We ran r²SCAN+rVV10 on CdS$_{2}$O$_{3}$·2H$_{2}$O (P2$_{1}$/c) and found that its volume is 11 Å³/atom. Experimentally, it has a volume of 11.69 Å³/atom (293 K, diffraction).

When C13H12N2O (P-1) is calculated with r²SCAN+rVV10, the volume is 9 Å³/atom.

We ran r2SCAN meta-GGA on Li5AmO5 (C2/m) and found that its volume is 11 Å³/atom.

When La$_{16}$Al$_{13}$ (P$\bar{6}$2m) is calculated with r2SCAN meta-GGA, the volume is 28 Å³/atom. In the lab, it shows a volume of 28.16 Å³/atom (diffraction).

When Y2Mn3Si5 (Cm) is calculated with r2SCAN meta-GGA, the volume is 16 Å³/atom.

We ran r2SCAN meta-GGA on Yb$_{3}$AgO$_{6}$ (P$\bar{1}$) and found that its volume is 13 Å³/atom.

When BaPd4Ag2 (I4/mmm) is calculated with r2SCAN meta-GGA, the volume is 19 Å³/atom.

We ran r²SCAN+rVV10 on Tl$_{3}$Sc$_{3}$HfTe$_{8}$ (R$\bar{3}$m) and found that its volume is 32 Å³/atom.

We ran r²SCAN+rVV10 on CsNaBa2Cl6 (R3) and found that its volume is 36 Å³/atom.

We ran r2SCAN meta-GGA on bcc Nd (Im$\bar{3}$m) and found that its volume is 36 Å³/atom. When Nd (P63/mmc) is measured, the volume is 34.18 Å³/atom (diffraction).

When YVRh$_{2}$Sb$_{2}$ (Pmn2$_{1}$) is calculated with r2SCAN meta-GGA, the volume is 21 Å³/atom.

When Sr$_{2}$IrC (I$\bar{4}$2d) is calculated with r2SCAN meta-GGA, the volume is 28 Å³/atom.